DFT results

- trigonal ordered In0.75Ga0.25Te0.25Se0.75 (space group P3m1): PBE+D3(BJ) Hill shear modulus 14.75 GPa, VRH-averaged elastic modulus E 37.60 GPa, elastic stiffness constant C11 62.29 GPa, elastic stiffness constant C12 20.29 GPa, elastic stiffness constant C13 15.10 GPa
- cubic Sb2Sn2O7 (space group Fd-3m): SevenNet-0 (machine-learned potential) Hill shear modulus 65.01 GPa, VRH-averaged elastic modulus E 172.1 GPa, elastic stiffness constant C11 259.8 GPa, elastic stiffness constant C12 114.4 GPa, elastic stiffness constant C44 60.31 GPa, highest phonon frequency at q = 0 for the cell used in the calculation 672.2 cm⁻¹
- cubic dicopper oxide (space group Pn-3m): DFT (PBE) Hill shear modulus 8.08 GPa, VRH-averaged elastic modulus E 23.65 GPa, elastic stiffness constant C11 122.5 GPa, elastic stiffness constant C12 104.4 GPa, elastic stiffness constant C44 7.49 GPa, Poisson's ratio from the Hill-averaged bulk and shear moduli 0.464 [experimental value: shear modulus 10.35 GPa (Cu2O type, Hill average from single-crystal elastic constants, ultrasonic pulse), Young's modulus 30.12 GPa, C11 121 GPa, C12 100.3 GPa (pulse-echo), C44 13.6 GPa (cuprite, 293 K), Poisson's ratio 0.454 (single crystal, ultrasonic)]
- cubic ordered Al0.75Ga0.25P (space group P-43m): GFN1-xTB (tight binding) Hill shear modulus 36.48 GPa, VRH-averaged elastic modulus E 91.88 GPa, highest phonon frequency at q = 0 for the cell used in the calculation 369.1 cm⁻¹, formation energy referenced to the F-43m phases of GaP and AlP -35.36 meV/atom, Poisson's ratio from the Hill-averaged bulk and shear moduli 0.259, estimated Vickers hardness (empirical correlation) 5.508 GPa
- Ti6C5N (space group C2/m): PET-OMAD-S (machine-learned potential) Hill shear modulus 160.7 GPa, VRH-averaged elastic modulus E 402.0 GPa
- rhombohedral NbW2V3C3 (space group R3): PET-OMat-S (machine-learned potential) Hill shear modulus 117.7 GPa, VRH-averaged elastic modulus E 304.8 GPa, highest phonon frequency at q = 0 for the cell used in the calculation 702.7 cm⁻¹, formation energy referenced to the P3m1 phases of NbVC and WVC -7.978 meV/atom, Poisson's ratio from the Hill-averaged bulk and shear moduli 0.295, speed of sound (longitudinal, polycrystalline) 6.377 km s⁻¹
- monoclinic BaPbS2 (space group P21/c): PET-OMat-S (machine-learned potential) Hill shear modulus 14.99 GPa, VRH-averaged elastic modulus E 38.11 GPa, highest phonon frequency at q = 0 for the cell used in the calculation 231.2 cm⁻¹, Poisson's ratio from the Hill-averaged bulk and shear moduli 0.271, speed of sound (longitudinal, polycrystalline) 2.994 km s⁻¹, polycrystalline transverse sound velocity 1.678 km s⁻¹
- monoclinic CaAs3 (space group C2/m): PET-OMAD-S (machine-learned potential) Hill shear modulus 27.18 GPa, VRH-averaged elastic modulus E 68.15 GPa, Poisson's ratio from the Hill-averaged bulk and shear moduli 0.254, speed of sound (longitudinal, polycrystalline) 4.082 km s⁻¹, polycrystalline transverse sound velocity 2.345 km s⁻¹, ΘD (elastic) 275.7 K